Calculated properties

Q: What does DFT (r2SCAN) give for CsErZnSe3 (space group Cmcm)?
A: The atomic volume is 30 Å3/atom.
In the lab, it shows a volume of 29.45 Å³/atom (153 K, diffraction).

Q: What does r²SCAN+rVV10 give for CsCl-type ScAg?
A: The atomic volume is 20 Å3/atom.
When it is measured, the volume is 19.86 Å³/atom (diffraction).

Task: estimate the PBE+D3 result for rocksalt TaC (space group No. 225).
Answer: atomic volume 11 Å3/atom
Experimentally, it has a volume of 11.04 Å³/atom (diffraction).

Q: What does DFT (r2SCAN) give for orthorhombic As$_{2}$O$_{5}$?
A: The atomic volume is 12 Å3/atom.
Experiment gives As2O5 (P212121) a volume of 12.07 Å³/atom (diffraction).

Task: estimate the r²SCAN0 result for SrIn$_{2}$As$_{2}$ (space group No. 194).
Answer: atomic volume 28 Å3/atom

Q: What does DFT (r2SCAN) give for Ba$_{3}$Tb$_{2}$P$_{4}$S$_{16}$ (space group No. 60)?
A: The atomic volume is 25 Å3/atom.
Experimentally, it has a volume of 24.74 Å³/atom (293 K, diffraction).

Q: What does rev-vdW-DF2 give for V$_{2}$CAs (space group No. 194)?
A: The atomic volume is 12 Å3/atom.

Q: What does PBE+D3 give for CuSe$_{3}$Br (space group No. 53)?
A: The atomic volume is 24 Å3/atom.
In experiments on it, the volume is 24.80 Å³/atom (diffraction).

Task: estimate the r²SCANh result for Co2MnSn (space group Fm-3m).
Answer: atomic volume 14 Å3/atom
In the lab, Co2MnSn (Fm-3m) shows a volume of 13.57 Å³/atom (diffraction).

Q: What does SCAN give for Ba$_{2}$ZnV$_{2}$O$_{8}$ (space group No. 14)?
A: The atomic volume is 15 Å3/atom.
Experimentally, it has a volume of 15.12 Å³/atom (diffraction).

Task: estimate the HSEsol result for InPS4 (space group I-4).
Answer: atomic volume 24 Å3/atom
Measurements on it find a volume of 23.87 Å³/atom (diffraction).

Task: estimate the optB88-vdW result for tetragonal spinel Mn$_{3}$O$_{4}$.
Answer: atomic volume 11 Å3/atom
Experiment gives it a volume of 11.22 Å³/atom (diffraction).

Task: estimate the optB88-vdW result for cubic BaSnO$_{3}$.
Answer: atomic volume 14 Å3/atom
Experiment gives it a volume of 13.87 Å³/atom (diffraction).

Task: estimate the DFT (LDA) result for La$_{2}$Zr$_{2}$O$_{7}$ (space group No. 227).
Answer: atomic volume 14 Å3/atom
As measured, La2Zr2O7 (Fd-3m) has a volume of 14.35 Å³/atom (diffraction).

Task: estimate the BEEF-vdW result for Rb$_{2}$ZrF$_{6}$ (space group No. 164).
Answer: atomic volume 19 Å3/atom
Measurements on it find a volume of 17.60 Å³/atom (diffraction).

Q: What does PBE+D3 give for LiN3 (space group C2/m)?
A: The atomic volume is 11 Å3/atom.